{"formula": "Sr2TiNbO6", "sg": "P4/mmm", "xc": "SevenNet-0 (machine-learned potential)", "remark": "without LO-TO splitting", "ω_max(Γ) [cm⁻¹]": 582}
{"formula": "YLuO3", "sg": "P3m1", "case": "with the lattice vectors of LaLuO3", "xc": "PBEsol", "remark": "without LO-TO splitting", "ω_max(Γ) [cm⁻¹]": 477}
{"formula": "CdMg2Bi2", "sg": "P-3m1", "xc": "r2SCAN", "remark": "without LO-TO splitting", "ω_max(Γ) [cm⁻¹]": 207}
{"formula": "HfSSe", "case": "sheet, +0.8% biaxial strain in its plane", "xc": "PW91", "remark": "without LO-TO splitting", "ω_max(Γ) [cm⁻¹]": 296}
{"formula": "InScO3", "sg": "P63/mmc", "xc": "PET-OMat-S (machine-learned potential)", "remark": "without LO-TO splitting", "ω_max(Γ) [cm⁻¹]": 620}
{"formula": "Pt3PdGe2Si2", "sg": "Pm", "xc": "SevenNet-0 (machine-learned potential)", "remark": "without LO-TO splitting", "ω_max(Γ) [cm⁻¹]": 351}
{"formula": "Cd2HgS2Se", "sg": "P3m1", "xc": "SevenNet-l3i5 (machine-learned potential)", "remark": "without LO-TO splitting", "ω_max(Γ) [cm⁻¹]": 264}
{"formula": "TiAgIr2", "sg": "P4/mmm", "xc": "PET-OMat-S (machine-learned potential)", "remark": "without LO-TO splitting", "ω_max(Γ) [cm⁻¹]": 212}
{"formula": "tetragonal CsO2", "case": "-1.2% equibiaxial strain in (001)", "xc": "r2SCAN", "remark": "without LO-TO splitting", "ω_max(Γ) [cm⁻¹]": 1192, "experimental value": "unstrained CsO2 (I4/mmm): highest zone-centre phonon 1137 cm⁻¹ (300 K, Raman)"}
{"formula": "YGaP2", "sg": "P3m1", "xc": "r2SCAN+rVV10", "remark": "without LO-TO splitting", "ω_max(Γ) [cm⁻¹]": 354}
{"formula": "GeTi2O6", "sg": "C2", "xc": "PBEsol", "remark": "without LO-TO splitting", "ω_max(Γ) [cm⁻¹]": 953}
{"formula": "KNaP2O6", "sg": "R3", "xc": "SevenNet-0 (machine-learned potential)", "remark": "without LO-TO splitting", "ω_max(Γ) [cm⁻¹]": 853}
{"formula": "In3P2As", "sg": "P3m1", "case": "-0.75% equibiaxial strain in (0001)", "xc": "GFN1-xTB (tight binding)", "remark": "without LO-TO splitting", "ω_max(Γ) [cm⁻¹]": 339}
{"formula": "In2AsSb", "sg": "P3m1", "case": "+3% biaxial strain in the (0001) plane, other dimensions held", "xc": "SevenNet-l3i5 (machine-learned potential)", "remark": "without LO-TO splitting", "ω_max(Γ) [cm⁻¹]": 191}
{"formula": "2H-WSe2", "sg": "P63/mmc", "case": "-2% equibiaxial strain in (0001)", "xc": "PBE+D3(BJ)", "remark": "without LO-TO splitting", "ω_max(Γ) [cm⁻¹]": 312, "experimental value": "unstrained WSe2 (P63/mmc): highest zone-centre phonon 310 cm⁻¹ (resonant Raman scattering)"}
{"formula": "CdSnSTe", "sg": "R3m", "xc": "PET-OMat-S (machine-learned potential)", "remark": "without LO-TO splitting", "ω_max(Γ) [cm⁻¹]": 181}
{"formula": "WHfO4", "sg": "Pnc2", "xc": "SevenNet-0 (machine-learned potential)", "remark": "without LO-TO splitting", "ω_max(Γ) [cm⁻¹]": 586}
{"formula": "V6BC3", "sg": "Amm2", "xc": "PET-OMAD-S (machine-learned potential)", "remark": "without LO-TO splitting", "ω_max(Γ) [cm⁻¹]": 725}
{"formula": "SnSi5", "sg": "P3m1", "case": "-1.2% equibiaxial strain in (0001)", "xc": "PBEsol", "remark": "without LO-TO splitting", "ω_max(Γ) [cm⁻¹]": 483}
{"formula": "ZnSnO2", "sg": "P4mm", "xc": "MACE-MPA-0+D3(BJ) (machine-learned potential)", "remark": "without LO-TO splitting", "ω_max(Γ) [cm⁻¹]": 532}
{"formula": "Sn2Pb3Si3", "sg": "Cm", "xc": "PET-OMat-S (machine-learned potential)", "remark": "without LO-TO splitting", "ω_max(Γ) [cm⁻¹]": 378}
{"formula": "RhNiAl2", "sg": "P4/mmm", "case": "pressure: 6 GPa", "xc": "MACE-MPA-0 (machine-learned potential)", "remark": "without LO-TO splitting", "ω_max(Γ) [cm⁻¹]": 395}
{"formula": "hexagonal close-packed Ir", "xc": "PBEsol", "remark": "without LO-TO splitting", "ω_max(Γ) [cm⁻¹]": 205}
{"formula": "tetradymite-type Sb2SeTe2", "sg": "R-3m", "case": "+1.5% uniaxial strain along [11-20]", "xc": "LDA", "remark": "without LO-TO splitting", "ω_max(Γ) [cm⁻¹]": 178, "experimental value": "unstrained Sb2SeTe2 (rhombohedral tetradymite-type, R-3m): highest zone-centre phonon 168 cm⁻¹ (300 K, polarised micro-Raman)"}